In experiments on PbTiO3 (tetragonal, P4mm), the formation enthalpy is -1145.2 kJ/mol (298 K). PbTiO3 (Amm2) was studied in MS2, where its enthalpy of formation equals -2.46 eV atom⁻¹. Ti2Cr2C3 (C2/m) was studied in SevenNet-l3i5 (machine-learned potential) (remark: without LO-TO splitting), where its highest-frequency Γ mode without LO–TO splitting equals 682 cm-1. Within DFT-PBEsol, Pt2 Ti1 (No. 141) is found to have an enthalpy of formation of -0.88 eV atom⁻¹. Mg2 O6 Ti1 Zr1 (No. 123) was studied in SevenNet-0 (machine-learned potential), where its average volume per atom equals 12.8 Å3/atom. Within MACE-MPA-0 (machine-learned potential), Cr1 Ru1 V4 (No. 123) is found to have a VRH shear modulus G of 95.16 GPa, a VRH Young's modulus of 251.4 GPa, an elastic stiffness c11 of 400.1 GPa, an elastic stiffness c12 of 141.9 GPa, an elastic stiffness c13 of 159.5 GPa and an elastic stiffness c33 of 386.1 GPa. Ge1 Mo3 Nb3 Pb1 (No. 146) (+1% uniaxial strain parallel to [0001]) was studied in DFT-HSE06, where its average DOS within approximately ±0.2 eV of the Fermi level equals 0.327 states/eV per atom, its E_strained − E_unstrained equals 1.192 meV/atom and its σ_uniaxial (tensile > 0) equals 2.289 GPa. Within MACE-MPA-0 (machine-learned potential), Ge1 Hf1 Ni1 Si1 (No. 129) is found to have an average volume per atom of 15.6 Å3/atom. In the lab, HgCl2 (Pnma) shows a band gap of 4.4 eV. Within r2SCAN+D4, HgCl2 (Fm-3m) is found to have a theoretical lowest direct bandgap of 1.464 eV. Within PET-MAD-S 1.6 (machine-learned potential), Cd1 F6 Li1 Rb2 (No. 225) is found to have an enthalpy of formation of -2.61 eV atom⁻¹. RuGe (Pnma) was studied in PBEsol+DMFT, where its highest long-lived on-site d-electron moment in the paramagnetic (PM) phase equals 0.140 Bohr magnetons, its largest instantaneous d-electron local moment equals 1.468 Bohr magnetons and its mass enhancement m*/m equals 1.181. Within DFT-HSE06, Cu1 Hf1 Li1 S4 Zn1 (No. 16) (-2% uniaxial strain parallel to [010]) is found to have a theoretical lowest direct bandgap of 2.659 eV, a hole effective mass (harmonic mean over directions) of 1.384 m_e, an E_strained − E_unstrained of 0.994 meV/atom and a σ_uniaxial (tensile > 0) of -0.701 GPa. Within BEEF-vdW, Ag1 Co1 O6 Y2 (No. 148) is found to have a net magnetization of 0.20 Bohr magnetons per atom. Zn2SnGeP4 (C2) (C2 order) was studied in DFT-HSE06, where its average volume per atom equals 21.4 Å3/atom. BaEuCu2Se2F2 (P4mm) was studied in MS-PBEl (remark: doubtful: it includes the strain energy of another functional's geometry), where its enthalpy of formation equals -1.94 eV atom⁻¹. Hf1 S3 (No. 11) was studied in r2SCAN+D3(BJ), where its hole effective mass (harmonic mean over directions) equals 0.680 m_e. Within TASK, W2Mo2SeTe7 (P3m1) is found to have a conduction-band effective mass of 0.70 m_e. Within DFT-HSE06, Ag4SnSiS6 (Cm) is found to have a theoretical lowest direct bandgap of 1.080 eV. Al2 S2 Se1 (No. 109) was studied in LC-ωPBE, where its theoretical band gap equals 8.72 eV. Ge2 La1 Ni2 Ti1 (No. 164) (biaxial ε∥ = +2%, (0001) plane) was studied in PET-OMat-S (machine-learned potential), where its average volume per atom equals 18.0 Å3/atom. Within DFT-r2SCAN, Mg3 N4 Pb1 Sr1 (No. 2) (P1-type order, 27% pairs of dissimilar atoms) (remark: doubtful) is found to have a hole effective mass (harmonic mean over directions) of 1.606 m_e. Mg3 Se4 Te2 Zn3 (No. 156) was studied in AM05, where its enthalpy of formation equals -0.78 eV atom⁻¹. Within evGW0@PBEsol, Ge2SnSiO8 (Pmmm) (-2% uniaxial strain along [001]) is found to have a theoretical lowest direct bandgap of 4.289 eV. Within DFT-PBEsol, Mn2Co4AlSn (R-3m) is found to have a net magnetization of 1.13 Bohr magnetons per atom. In the lab, Mn1 Pr1 Si1 (Pmmn) shows an ordered moment of 2.86 μB (for Mn, 2 K, neutron powder diffraction). Within DFT-r2SCAN, Mn1 Pr1 Si1 (No. 129) (remark: 4f moments left out) is found to have an average DOS within approximately ±0.2 eV of the Fermi level of 0.728 states/eV per atom, a spin polarisation near the Fermi level of -73.45 % and a largest single-site spin moment (m_max) of 2.250 Bohr magnetons.